Calculated properties

According to DFT-HSE06, barium metatantalate (space group P-31m) has an average volume per atom of 15.7 Å^3/atom.
According to DFT-r2SCAN, Be replacing Co (BeCo) in delafossite PdCoO<sub>2</sub> (on 1 of 7 sublattice sites) has a ΔE<sub>sub</sub> of -1.97 eV.
At the DFT-r2SCAN level, neutral interstitial S (S<sub>i</sub>) in barium zinc oxysulfide (space group Pca2<sub>1</sub>) (vs. pure elements, 32 atoms/cell) shows a formation enthalpy of 0.63 eV.
According to r2SCAN+D4, the (010) Ga<sub>2</sub>AlB<sub>2</sub>P<sub>5</sub> surface (space group Cm) (t<sub>film</sub> = 7.1 Å) has a theoretical E<sub>gap</sub> of 1.17 eV.
According to DFT-r2SCAN, Mg substituting for Al in A15 Mo3Al (space group Pm-3n) (1 in 8) has a ΔE<sub>sub</sub> of 1.94 eV.
According to DFT-r2SCAN, the (101) Sr<sub>4</sub>SnP surface (space group P4/mmm) (t<sub>film</sub> = 4.4 Å) has an average distance from each atom to its closest neighbor of 3.267 angstrom, a z<sub>max</sub> − z<sub>min</sub> of the slab's atomic positions of 2.456 angstrom and a minimum nearest-neighbour distance of 3.202 angstrom.
According to AM05, Sr<sub>2</sub>PdAg<sub>3</sub>Zn<sub>4</sub> (space group P-4m2) has a near-Fermi-level density of states (DOS, window half-width ≈ 0.4 eV) of 0.474 states/eV per atom.
According to DFT-r2SCAN, a (0001) film of CoNi<sub>2</sub> (~12 Å slab cut parallel to the {111} planes of the cubic parent structure) has an electron work function of 4.73 eV.
At the r2SCAN+SOC level, the (010) TaNb<sub>2</sub>W<sub>2</sub>Mo surface (space group Amm2) (t<sub>film</sub> = 9.0 Å) shows a near-Fermi-level density of states (DOS, window half-width ≈ 0.2 eV) of 0.821 states/eV per atom.
According to DFT-PBEsol, the neutral H interstitial (H<sub>i</sub>) in YCu<sub>6</sub>Ge<sub>2</sub> (space group P4/mmm) (vs. pure elements, 36 atoms/cell) has a formation enthalpy of 0.01 eV.
At the DFT-r2SCAN level, GaAl<sub>2</sub>N<sub>2</sub>P (space group Cm) shows an average nearest-neighbor distance for aluminum atoms of 1.910 angstrom.
According to MACE-MPA-0 (machine-learned potential), Cu<sub>2</sub>SiSe<sub>3</sub> (space group Cmc2<sub>1</sub>) has a formation energy from the elements of -0.29 eV per atom.
At the DFT (LDA) level, neutral interstitial K (K<sub>i</sub>) in KHBrI (space group Pm) (vs. pure elements, 48 atoms/cell) (remark: doubtful: it includes the strain energy of another functional's geometry) shows a formation enthalpy of 0.07 eV.
At the DFT-PBEsol level, the (110) surface of Au3Ge2 (space group P-1) (8.9 Å film) shows a surface formation energy of 0.70 J/m^2.
At the DFT-r2SCAN level, Fe substituting for Ru (site 3 of 3) in MgY6Ru5 (space group C2/m) (1 in 10) (remark: doubtful) shows a near-Fermi-level density of states (DOS, window half-width ≈ 0.4 eV) of 0.555 states/eV per atom and a spin polarisation in the vicinity of the Fermi level of -8.07 %.
According to DFT-r2SCAN, BaAgZn<sub>2</sub>Ga (space group C2) has a near-Fermi-level density of states (DOS, window half-width ≈ 0.4 eV) of 0.467 states/eV per atom.
At the r2SCAN+D3(BJ) level, the (010) MgZn<sub>3</sub>S<sub>4</sub> surface (space group Cm) (t<sub>film</sub> = 9.6 Å) shows a conduction band minimum below the vacuum level of 3.20 eV.
At the PET-MAD-S 1.6 (machine-learned potential) level, Mg<sub>4</sub>Cd<sub>4</sub>S<sub>4</sub>TeSe<sub>3</sub> (space group I4/mmm) shows a formation energy from the elements of -1.03 eV per atom.
When LaRu2P2 (I4/mmm) is measured, a = 4.025, c = 10.662 Å (ThCr2Si2-type tetragonal, powder X-ray diffraction). According to DFT-PBEsol, LaRu<sub>2</sub>P<sub>2</sub> (space group I4/mmm) has an a-axis lattice constant of 4.013 angstrom, a unit-cell parameter c of 10.59 angstrom, a D<sub>calc</sub> of 7.848 g/cm^3, an average distance from each atom to its closest neighbor of 2.494 angstrom and a minimum nearest-neighbour distance of 2.317 angstrom.
According to HSE12s, NiAg<sub>7</sub> (space group Fmmm) has a theoretical E<sub>gap</sub> of 0.00 eV.
At the DFT-PBEsol level, Li<sub>2</sub>CdSiTe<sub>2</sub>Se<sub>2</sub> (space group C2) shows a bulk modulus B<sub>0</sub> of 33 GPa.
At the DFT-r2SCAN level, Ca2MgCo2 (space group C2/m) (remark: doubtful: it relaxed to a cell whose proportions differ from the given one's by over 8%) shows a polycrystalline P-wave velocity of 4.914 km s⁻¹, a polycrystalline transverse sound velocity of 2.818 km s⁻¹ and a θ<sub>D</sub> from elastic constants of 333.7 K.
According to DFT-r2SCAN, a neutral Cu vacancy (VCu) in BaIrRhCu (space group R3m) (vs. pure elements, 32 atoms/cell) (remark: doubtful) has a formation enthalpy of 1.00 eV.
At the DFT-HSE06 level, the (110) Rh<sub>8</sub>Al surface (space group I4/mmm) (t<sub>film</sub> = 17.0 Å) shows a theoretical E<sub>gap</sub> of 0.00 eV.